Simulation summary

TM predicts that Lu2O2S in P-3m1 has a volume of 15 Å³ per atom. GGA-PBEsol predicts that ordered Mg0.5Zn0.5RhGa in P-3m1 has a density of states within about 0.2 eV of the Fermi level of 0.391 states/eV per atom, a Drude plasma energy (mean over directions) of 6.130 eV, a Drude plasma energy (in the basal plane) of 6.412 eV, a Drude plasma energy (along c) of 5.523 eV, a resistivity times mean free path, ρλ (mean over directions) of 9.938 10⁻¹⁶ Ω m² and a resistivity times mean free path, ρλ (in the basal plane) of 9.345 10⁻¹⁶ Ω m². HSE predicts that ordered ZrZnAl0.5In1.5 in Fmmm has a volume of 19 Å³ per atom. GGA-PBEsol predicts that ZnMoO4 in I4_1/a (remark: without LO-TO splitting) has a highest zone-center phonon frequency of 849 cm⁻¹. In experiments on ZnMoO4 (P2/c), the highest zone-centre phonon is 878 cm⁻¹ (powder, FT-Raman). HSE gives Ra3Sr3Se2O4 in P-1 a calculated band gap of 2.8 eV. GGA-PBEsol predicts that SrAg5 in F-43m (remark: without LO-TO splitting) has a highest zone-center phonon frequency of 229 cm⁻¹. GGA-PBEsol predicts that GaB3As3Sb in Cm has a volume of 17 Å³ per atom. DD-r²SCANH gives ordered AlAs0.75Sb0.25 in Pmm2 (-0.5% biaxial strain in the (001) plane) a calculated band gap of 1.6 eV. GGA-PBEsol predicts that Hf6NiSb2 in P-62m has a lowest optical phonon at the zone centre (negative if imaginary) of 85.47 cm⁻¹. DFT-LDA predicts that BaMg2Si2 in I4/mmm has a density of states within about 0.2 eV of the Fermi level of 0.298 states/eV per atom. rVV10 gives HfSn2S2Se4 in P3m1 a hole mass (harmonic mean over directions) of 0.286 m_e, a shear modulus (Hill average) of 19.81 GPa, a Young's modulus (Hill average) of 50.12 GPa, an elastic constant C11 of 105.8 GPa and an elastic constant C12 of 28.52 GPa. BEEF-vdW gives RbCl2F in P4/mmm (+0.5% uniaxial strain along [100]) (remark: without LO-TO splitting) a highest zone-center phonon frequency of 422 cm⁻¹. r²SCAN+D3(BJ)-ATM gives ordered Cd0.75Hg0.25S in R3m a volume of 25 Å³ per atom. r²SCAN gives BeO in P6_3/m (at 4.5 GPa) a lowest optical phonon at the zone centre (negative if imaginary) of 241.9 cm⁻¹, a mean lattice thermal conductivity at 300 K of 85.87 W/(m K), a lattice thermal conductivity across the c axis at 300 K of 55.91 W/(m K), a lattice thermal conductivity along the c axis at 300 K of 145.8 W/(m K) and a mean lattice thermal conductivity at 300 K with a single isotope of each element of 86.11 W/(m K). Measurements on BeO (P63mc) at ambient pressure find a thermal conductivity of 272 W/(m K) (300 K, 99.5% BeO). Measurements on BeO (bromellite, P63mc) at ambient pressure find a thermal conductivity of 370 W/(m K) (in the basal plane). Measurements on BeO (wurtzite, P63mc) at ambient pressure find a thermal conductivity of 260 W/(m K). HSE predicts that K2NaYI6 in R3 has a calculated smallest direct gap of 4.518 eV. HSE predicts that ordered Cs0.5K0.5MgSb0.75As0.25 in I4mm has a density of 3.618 g/cm³, a mean distance to the nearest neighbour of 3.106 Å, a lattice constant a of 6.805 Å, a lattice constant c of 17.48 Å, a mean distance from Sb to its 4 nearest neighbours of 2.920 Å and a mean distance from As to its 4 nearest neighbours of 2.757 Å.